Simulation summary

Experiment gives unstrained Co5La (CaCu5 type, P6/mmm) a saturation moment per atom of 1.18 μB (4.2 K). According to PBEsol, CaCu5-type Co$_{5}$La [P6/mmm] ((0001)-plane biaxial strain: +2%) has a net magnetic moment of 1.18 μB per atom.

At the PBE level, orthorhombic LiO$_{5}$V$_{2}$ [Pmmn] shows a net magnetic moment of 0.12 μB per atom.

According to PBE, VSnS2Se2 [P3m1] has a net magnetic moment of 0.18 μB per atom.

At the PBE level, BaCaV2O6 [P4/mmm] (on the lattice of SrCaV2O6) (remark: doubtful) shows a net magnetic moment of 0.07 μB per atom.

According to PBEsol, AgCo2CuAl2 [P-4m2] (on the lattice of IrCo2CuAl2) has a net magnetic moment of 0.49 μB per atom.

At the LDA level, orthorhombic As$_{2}$NiV [Pmn2$_{1}$] ([100] axis strained uniaxially by +1.6%) shows a net magnetic moment of 0.02 μB per atom.

Measurements on Au2Mn (I4/mmm) find a saturation moment per atom of 1.16 μB (tetragonal, in a saturating field, field-induced ferromagnetic state, extrapolated to infinite field and 0 K, magnetization). At the optB86b-vdW level, tetragonal Au$_{2}$Mn [I4/mmm] shows a net magnetic moment of 1.33 μB per atom.

At the rSCAN level, orthorhombic iron digermanide (FeGe$_{2}$) [Fmmm] shows a net magnetic moment of 0.00 μB per atom.

According to HSE06, tetragonal BaO$_{6}$PbRu$_{2}$ [P4/nbm] has a net magnetic moment of 0.40 μB per atom.

According to PBE+U, monoclinic Bi$_{2}$Fe$_{2}$Ni$_{2}$O$_{9}$ [P2$_{1}$/c] has a net magnetic moment of 0.00 μB per atom.

At the PBE+U level, cubic Cs$_{2}$F$_{6}$InNi [Fm$\bar{3}$m] shows a net magnetic moment of 0.12 μB per atom.

According to AM05, orthorhombic CoFe$_{2}$Ni$_{2}$Pt$_{3}$ [Pmm2] has a net magnetic moment of 1.29 μB per atom.

According to PBEsol, Co3Cu4Pt [P3m1] (+1.6% biaxial strain in the (0001) plane) has a net magnetic moment of 0.61 μB per atom.

At the optB88-vdW level, tetragonal La$_{2}$NiO$_{6}$Si [P4/mmm] (remark: not the ground state) shows a net magnetic moment of 0.05 μB per atom.

At the LDA level, trigonal Fe$_{5}$MnSe$_{6}$ [P$\bar{3}$m1] ((0001)-plane biaxial strain: +1.2%) shows a net magnetic moment of 0.22 μB per atom.

When Ni (Fm-3m) at ambient pressure is measured, the saturation moment per atom is 0.6 μB (bulk). At the AM05 level, Ni [I4/mmm] (at 8 GPa) shows a net magnetic moment of 0.58 μB per atom.

According to r2SCAN, monoclinic CrO$_{8}$ScV$_{2}$ [C2/m] has a net magnetic moment of 0.25 μB per atom.

Experiment gives Fe3Sn (P63/mmc) a saturation moment per atom of 1.7 μB (single crystal, 2 K, SQUID magnetometry). At the LDA (VWN) level, cubic Fe$_{3}$Sn [Pm$\bar{3}$m] shows a net magnetic moment of 1.59 μB per atom.

According to LDA, tetragonal Ba$_{2}$FeMnO$_{6}$ [P4/mmm] ((001)-plane biaxial strain: +3%) has a net magnetic moment of 0.66 μB per atom.

According to LAK, monoclinic CdMnSe$_{2}$ [C2/m] has a net magnetic moment of 0.00 μB per atom.

According to r2SCAN, cubic Cr$_{3}$O$_{12}$PbSn$_{4}$ [Im$\bar{3}$] has a net magnetic moment of 0.20 μB per atom.

According to PBEsol, cubic Ba$_{2}$O$_{6}$RuTa [Fm$\bar{3}$m] has a net magnetic moment of 0.08 μB per atom.

When unstrained CoFe (CuZn type, Pm-3m) is measured, the saturation moment per atom is 2.35 μB (0 K, ordered state). According to PBEsol, cubic CoFe [Pm$\bar{3}$m] (constrained to the BeCo lattice) has a net magnetic moment of 1.81 μB per atom.

At the PBEsol level, Fe7Ru [Im-3m] shows a net magnetic moment of 2.06 μB per atom.

According to PBEsol, double perovskite Ba$_{2}$CaO$_{6}$Os ((111)-plane biaxial strain: +1.5%) has a net magnetic moment of 0.18 μB per atom.

When unstrained GaMnNi2 (Fm-3m) is measured, the saturation moment per atom is 1.04 μB. According to PBE, austenitic GaMnNi$_{2}$ ([111] axis strained uniaxially by -1.5%) has a net magnetic moment of 1.01 μB per atom.

At the r2SCAN level, monoclinic Bi$_{6}$Fe$_{2}$O$_{18}$Ti$_{3}$ [Cm] shows a net magnetic moment of 0.00 μB per atom.

According to PBE+U, LiAgFeF4 [Pc] has a net magnetic moment of 0.00 μB per atom.

According to LDA+U, trigonal As$_{2}$NiO$_{6}$ [P$\bar{3}$1m] has a net magnetic moment of 0.22 μB per atom.

In the lab, Mn2O7Y2 (Fd-3m) shows a saturation moment per atom of 0.4818 μB (powder, 5 K, magnetization versus field). At the PBEsol level, cubic Mn$_{2}$O$_{7}$Y$_{2}$ [Fd$\bar{3}$m] (spins antiparallel between neighbouring (001) planes) shows a net magnetic moment of 0.00 μB per atom.

According to PBEsol, rhombohedral AgNi [R$\bar{3}$m] has a net magnetic moment of 0.16 μB per atom.

When FePt (P4/mmm) is measured, the net moment is 1.7 μB/atom. At the PBEsol level, L10 FePt [P4/mmm] shows a net magnetic moment of 1.60 μB per atom.